Calculated properties

Task: estimate the PET-OMAD-S+D3(BJ) (machine-learned potential) result for Al2O3 [P61].
Answer: average volume per atom 12 Å3/atom
In experiments on Al2O3 (R-3c), the volume is 8.49 Å³/atom (298 K, diffraction).

Task: estimate the rVV10 result for 2H-WS2 [P63/mmc].
Answer: average volume per atom 19 Å3/atom
In experiments on it, the volume is 17.68 Å³/atom (diffraction).